1. Hf2TiSi2 [C2/m]: r²SCAN Debye temperature ΘD from the average sound velocity 391.1 K
2. Mg4Au3Pb [R-3m]: PBEsol (remark: without LO-TO splitting) highest optical phonon frequency at Γ 240 1/cm
3. Al5NbTi6 [P2/m], +3% shear strain between [100] and [010]: PET-OMAD-S (machine-learned potential) energy difference ΔE with respect to the unstrained lattice 3.563 meV per atom, shearing stress (τ) 2.331 GPa
4. W2CoPt4Cu [P4/mmm]: SevenNet-0 (machine-learned potential) K0 261 GPa
5. Pt4CaO8 [R-3m]: MS0 calculated bandgap energy 0.0 eV
6. TiMnAu6 [P4/mmm]: BEEF-vdW net magnetization 0.8 μ_B/atom
7. SnZnAg2S4 [P2]: PET-OMat-S (machine-learned potential) K0 50 GPa
8. AuKS2 [Cmcm]: LDA (remark: doubtful: it includes the strain energy of another functional's geometry) formation energy per atom -0.6 eV per atom
9. NiCoPtSi6 [Imm2]: PBEsol formation energy per atom -0.5 eV per atom
10. NiPd2Si2 [P3m1]: PBEsol+DMFT maximum dynamically screened moment of a d shell in the paramagnetic state 0.464 μ_B, maximum instantaneous local moment of a d shell 1.026 μ_B, effective mass enhancement 1.551
11. AlFe2Ti [P4/mmm], -2.25% biaxial strain in the (100) plane: PBEsol V/N 12 A^3/atom
12. Al3AuCoPdHf3 [P-6]: LDA electronic density of states near the Fermi level (within about 0.2 eV) 0.368 states/eV per atom
13. Pd3Sb2 [Ibam]: BEEF-vdW (remark: doubtful: it includes the strain energy of another functional's geometry) formation energy per atom -0.4 eV per atom
14. ordered CuIn0.25Ga0.25Al0.5S2 [Amm2]: SCAN (remark: doubtful: it includes the strain energy of another functional's geometry) formation energy per atom -0.8 eV per atom
15. In4HgP4S [R3m]: r²SCAN V/N 26 A^3/atom
16. scheelite VLuO4: PBEsol V/N 11 A^3/atom; vs experiment: VLuO4 (I41/amd): volume = 12.80 Å³/atom (298 K, diffraction)